Simulation summary

Na₂PbSr in #194 / HSE06 with spin-orbit coupling / energy gap Eg from HSE06 with spin-orbit interaction 0.20 eV / signed inversion gap at the HSE06 level (positive if normal, negative if inverted) -1.24 eV
quartz-type GaO₄P / PBEsol / high-frequency relative permittivity 2.76 / min. optical phonon freq. (Γ point) 50 1/cm / highest zone-centre phonon wavenumber with the longitudinal-optical (LO) correction 1163 1/cm [expt.: electronic permittivity = 2.57 (optical)]
SiYZr in #129 / a learned potential, which relaxed it where DFT didn't / MLIP-relaxed volume 22.40 Å³ per atom / formation energy of the structure optimised solely with a machine-learnt potential -0.706 eV/atom / energy above the convex hull after relaxation with a machine-learned potential alone 47 meV per atom
OPb in #129 / HSE06 / magnetization M 0.0 μB/atom